Calculated properties

Si-II
functional: GGA-PBEsol
a: 4.774 Å
lattice parameter c: 2.650 Å
ρ_calc: 3.089 g/cm3
⟨dNN⟩: 2.477 Å
minimum atomic pair distance r_min: 2.477 Å
measured: Si (phase not stated): density 2.33 g/cm³ (77 K)

NaAg3Ta2Sb2O12 (R3, No. 146)
functional: GGA-PBEsol
remark: doubtful: it includes the strain energy of another functional's geometry
ΔE_mix vs. R-3 Ag2TaSbO6 and R-3 Na2TaSbO6: -1.432 meV atom⁻¹

wurtzite MgO (P63mc), neutral Mg vacancy, 36-atom cell
functional: GGA-PBEsol
average outward displacement of the defect's nearest neighbors: 0.231 Å
greatest distance moved by any host atom: 0.317 Å

Na3AsSe4 (P-421c)
functional: revTPSS
remark: doubtful: it includes the strain energy of another functional's geometry
heat of formation: -0.76 eV/atom

NbMnGe4, (100)-oriented slab, film thickness ca. 8 Å, Miller indices {001} referred to the underlying tetragonal lattice
functional: r²SCAN
computed energy band gap: 0.00 eV

NaC (I41/acd, No. 142), (110)-oriented surface, film thickness 9.6 Å
functional: HSE06@PBE
ionisation energy: 5.83 eV

CrSBr (Pmmn, No. 59), ultrathin sheet, thickness of 2 layers
functional: HSE
computed energy band gap: 1.83 eV
measured: CrSBr (Pmmn): optical gap 1.33 eV (film, 2 layers, 4 K, micro-photoluminescence)

Cs2SnBrCl2I3 (Cm, No. 8)
functional: PET-OMAD-S (machine-learned potential)
ω_max(Γ) of the simulation cell: 265.4 cm^-1
ΔE_mix vs. Fmm2 Cs2SnCl3I3 and Fmm2 Cs2SnBr3I3: -0.030 meV atom⁻¹

InSc3O6 (R3)
functional: r²SCAN
elastic stiffness coefficient c44: 83.70 GPa
ω_max(Γ) of the simulation cell: 642.2 cm^-1
Voigt-Reuss-Hill Poisson ratio ν_VRH: 0.308
vL (polycrystal): 7.847 km/s
transverse sound velocity vt of the polycrystalline aggregate: 4.134 km/s
elastic-constant Debye temperature TD: 601.9 K

AgCuIn4 (I422, No. 97), (100)-oriented surface, film thickness 10.2 Å
functional: GGA-PBEsol
⟨dNN⟩: 2.720 Å
distance between the top and bottom atomic planes of the slab: 8.711 Å
minimum atomic pair distance r_min: 2.673 Å

Pt3NiSi4 (Pmc21, No. 26)
functional: GGA-PBE
a: 3.557 Å
b lattice parameter: 11.89 Å
lattice parameter c: 5.526 Å
ρ_calc: 10.75 g/cm3
⟨dNN⟩: 2.391 Å
average distance from Ni to its 10 nearest neighbors: 2.600 Å

3R-MoSSe (R3m, No. 160), ultrathin sheet, 1 monolayer
functional: DFT-LDA
computed direct band gap: 1.675 eV